Calculated properties

As measured, PtO2 (P-3m1) has a band gap of 1.8 eV (nanostructure, quoted from Jin et al.). PBEsol predicts that pyrite-type platinic oxide(001) surface (9.8 Å thick film) (remark: doubtful: the gap is so narrow that the bands may be crossed or inverted) has a calculated energy gap of 0.02 eV.
SCAN+rVV10 gives RaAg2SnS4(010) surface in #23 (3.6 Å thick film) a calculated energy gap of 2.30 eV.
PBEsol+DMFT gives a (100)-oriented slab of CaCo2P2 (thickness ≈ 8 Å, indices referred to the ordered cell, Ba substituted for the outermost Ca) a calculated energy gap of 0.00 eV.
r²SCAN predicts that Nb2Te3(110) surface in #11 (9.5 Å thick film) has a calculated energy gap of 0.23 eV.
PBEsol gives Nb6PtGa(100) surface in #139 (9.5 Å thick film) a calculated energy gap of 0.00 eV.
rVV10 gives TaSnSe4 in #12 a calculated energy gap of 0.00 eV.
HISS predicts that KVCl6(110) surface in #216 (13.6 Å thick film) has a calculated energy gap of 2.46 eV.
r²SCAN+SOC predicts that ScCuIn in #194 has a calculated energy gap of 0.00 eV.
WC gives CaAl2Se4(100) surface in #97 (7.4 Å thick film) a calculated energy gap of 2.92 eV.
HSE06 gives Zr6AlAs2(10-10) surface in #189 (19.0 Å thick film) a calculated energy gap of 0.00 eV.
Measurements on bulk HgS (phase not stated) find a band gap of 2.0 eV (pigment vermilion). HSEsol+SOC gives the (101) surface of HgS in P42/mnm (14.4 Å film) a calculated energy gap of 2.87 eV.
PBEsol gives a free-standing 2D crystal of Sr2ZnO2I2 in #139 (2 layers thick) a calculated energy gap of 1.46 eV.
HISS gives a (001)-oriented slab of Ti2Rh3 (approx. thickness 8 Å, Ni instead of the outermost Rh) a calculated energy gap of 0.00 eV.
BEEF-vdW gives MgZrCo in #63 a calculated energy gap of 0.00 eV.
v2-sregTM gives SrNiGa3(100) surface in #107 (10.7 Å thick film) a calculated energy gap of 0.00 eV.
HSE06 gives Hf2CuGe(100) surface in #11 (9.9 Å thick film) a calculated energy gap of 0.00 eV.
vdW-DF-C09 gives MoPt2 in #12 a calculated energy gap of 0.00 eV.
HSE03 predicts that HfZr2NbN4 in #160 has a calculated energy gap of 0.00 eV.
HSE06 gives Ca2Cu2PAs(11-20) surface in #187 (8.1 Å thick film) a calculated energy gap of 1.35 eV.
HSE06 gives K2CdSbH in P21/m a calculated energy gap of 1.52 eV.
HSE06 predicts that Mn3Sn(10-10) surface in #194 (9.3 Å thick film) has a calculated energy gap of 0.00 eV.
Experimentally, CaI2 (P-3m1) has a band gap of 6.0 eV. r²SCAN+rVV10 gives CaI2 (calcium diiodide) in #166 a calculated energy gap of 4.02 eV.
HSE06 gives CaLaCo4Ge4(101) surface in #123 (14.8 Å thick film) a calculated energy gap of 0.00 eV.
HSE06 gives a (001)-oriented slab of AlSn4 (approx. thickness 13 Å, Pb instead of the outermost Sn) a calculated energy gap of 0.00 eV.